At the LDA level, the perovskite polymorph of SrTiO₃ ((001) film at -0.5% biaxial strain, space group I4/mcm, pseudocubic axes a ≤ b) (remark: not checked against measurements) shows a lattice parameter along the a axis of 3.834 Å, a lattice constant b of 3.834 Å, a c-axis lattice constant of 3.880 Å, a V/Z of 57.05 Å³ and a mean octahedron–anion–octahedron bond angle of 171.3 deg.
At the r²SCAN+rVV10 level, ZrO₂ (polar orthorhombic Pca2₁) doped with Ca on 3.12% of the cation sublattice and charge-balanced by vacancies on 1.56% of O sites ((111) film at -2% biaxial strain, one quasi-random Zr31CaO63 cell) (remark: not checked against measurements) shows a cell parameter a of 5.228 Å, a b of 5.033 Å and a c-axis lattice parameter of 5.072 Å.
According to r²SCAN, polar orthorhombic (Pca21) Hf0.5Zr0.5O2 with Ga on 6.25% of the cation sites and Ta on 6.25% of the cation sites (stress-free, one quasi-random Hf14Zr14Ga2Ta2O64 cell) (remark: not checked against measurements) has a cell parameter a of 5.274 Å, a b of 5.021 Å and a c-axis lattice parameter of 5.060 Å.
According to r²SCAN+rVV10, bulk bcc Mo (stress-free) (remark: not checked against measurements) has a lattice constant a of 3.140 Å.
At the LDA level, Al₀.₇₅Sc₀.₂₅N:Y (8.33 cat%), layered hexagonal structure with the layers fixed flat (clamped to the wurtzite phase's (0001) plane at +3% biaxial strain, one quasi-random Al32Sc12Y4N48 cell) (remark: not checked against measurements) shows a cell parameter a of 3.364 Å and a c-axis lattice parameter of 4.362 Å.
According to r²SCAN+rVV10, ZrO₂ (Pca2₁) ((011) film at -2% biaxial strain) (remark: not checked against measurements) has a cell parameter a of 5.165 Å, a b of 5.068 Å and a c-axis lattice parameter of 5.072 Å.
At the RPBE level, AlB2-type ScB2 [P6/mmm] shows a unit-cell edge length a of 3.1622 Å and a c-axis lattice parameter of 3.5526 Å. Measurements on it find a = 3.142, c = 3.508 Å (single crystal, 213 K, single-crystal X-ray diffraction).
According to r²SCAN, SrRu4Sb12 [Im-3] has a unit-cell edge length a of 9.356 Å. Experiment gives it a = 9.289 Å (filled skutterudite).